Calculations on LuNi3Ga2 (P-62m) with GGA-PBE yield a net magnetic moment μ of 0.0 μB per atom.

Calculations on La2FeScO6 (P4/mmm) (on the lattice of La2FeAlO6) with HSEsol yield a net magnetic moment μ of 0.2 μB per atom.

Calculations on Ag$_2$MnN$_2$ (P$\bar{3}$m1) with AM05 yield a net magnetic moment μ of 0.5 μB per atom.

With LAK, we obtain for MnFeNi6 (P4/mmm) a net magnetic moment μ of 1.4 μB per atom.

With GGA-PBE, we obtain for CrSb (P6$_3$/mmc) (under an applied pressure of 10 GPa) a net magnetic moment μ of 1.3 μB per atom.

Calculations on BaLaCoO4 (Aea2) with PBE+U yield a net magnetic moment μ of 0.0 μB per atom.

With r²SCAN+rVV10, we obtain for NiFeSeTe (Pmm2) a net magnetic moment μ of 0.8 μB per atom.

Calculations on MnRu$_3$Pt$_2$Pd$_2$ (Pmmm) with AM05 (remark: not the ground state) yield a net magnetic moment μ of 0.2 μB per atom.

With SCAN, we obtain for MnFe$_2$Co (Cmmm) (+4.5% (100) biaxial strain) a net magnetic moment μ of 2.2 μB per atom.

With r²SCAN, we obtain for Co$_4$TiAl$_3$ (Im$\bar{3}$m) (lattice parameters set to Co$_4$Al$_3$Fe values) a net magnetic moment μ of 0.1 μB per atom.

Calculations on Mn$_2$As (P4/nmm) (+2.4% axial strain in the [110] direction) with GGA-PBEsol yield a net magnetic moment μ of 1.6 μB per atom.

Calculations on Ta$_2$CrC$_3$ (Immm) with GGA-PBEsol yield a net magnetic moment μ of 0.4 μB per atom.

With r²SCAN, we obtain for MnSbO4 (C2221) a net magnetic moment μ of 0.7 μB per atom.

Calculations on Fe$_3$Co$_3$Pt$_2$ (Pmmm) with GGA-PBEsol yield a net magnetic moment μ of 1.8 μB per atom.

With GGA-PBE, we obtain for ordered CoGe$_{0.5}$Si$_{0.5}$ (Pmma) (lattice parameters set to Pt$_2$GeSi values) a net magnetic moment μ of 0.4 μB per atom.

With GGA-PBEsol, we obtain for CrSb$_2$ (Pnn2) (-2.4% axial strain in the [010] direction) a net magnetic moment μ of 0.0 μB per atom. In the lab, unstrained CrSb2 (I4/mcm) shows a saturation moment per atom of 0.4 μB (saturation moment).

With PBE+U, we obtain for Sr$_3$Ti$_2$CrO$_9$ (Cmmm) a net magnetic moment μ of 0.1 μB per atom.

With GGA-PBE, we obtain for RbKMnF4 (I4mm) (+3% biaxial strain in the (100) plane) a net magnetic moment μ of 0.7 μB per atom.

With HSE, we obtain for Cr$_3$MnSe$_4$ (P2/m) a net magnetic moment μ of 0.1 μB per atom.

With GGA-PBEsol, we obtain for ZrCr$_3$N$_4$ (Cmmm) (under an applied pressure of 9 GPa) a net magnetic moment μ of 0.9 μB per atom.

With MS2, we obtain for Nb$_2$Co$_3$Ag (R$\bar{3}$m) a net magnetic moment μ of 0.8 μB per atom.

Calculations on MgCdCr$_3$O$_8$ (P6$_3$mc) with r²SCAN yield a net magnetic moment μ of 0.5 μB per atom.

Calculations on RbNiSO4 (P21) with r²SCAN yield a net magnetic moment μ of 0.1 μB per atom.

Calculations on FePtGe$_2$ (P2$_1$) (-2.4% (001) biaxial strain) with GGA-PBE yield a net magnetic moment μ of 0.0 μB per atom.

Calculations on RuBiFe$_2$O$_6$ (R3) with PBE+U (remark: not the ground state) yield a net magnetic moment μ of 0.9 μB per atom.

Calculations on Li2VS2 (P-4m2) with GGA-PBEsol yield a net magnetic moment μ of 0.6 μB per atom.

With GGA-PBEsol, we obtain for Sr2TiRuO6 (P4/mmm) (remark: doubtful) a net magnetic moment μ of 0.1 μB per atom.

With GGA-PBEsol, we obtain for MnNiF$_4$ (Cmmm) (-2.4% strain along [100], no Poisson relaxation) a net magnetic moment μ of 0.5 μB per atom.

Calculations on NaMnVF$_6$ (P4$_2$nm) with LDA yield a net magnetic moment μ of 0.8 μB per atom.

Calculations on ordered EuGa$_{0.5}$Al$_{1.5}$ (R$\bar{3}$m) with LDA yield a net magnetic moment μ of 2.3 μB per atom.

With LDA, we obtain for TiCo$_2$Al (P4/mmm) a net magnetic moment μ of 0.1 μB per atom. As measured, TiCo2Al (Fm-3m) has a saturation moment per atom of 0.177 μB (at 4.2 or 5 K).

With GGA-PBE, we obtain for tetragonal La2CoO4 (I4/mmm) a net magnetic moment μ of 0.2 μB per atom.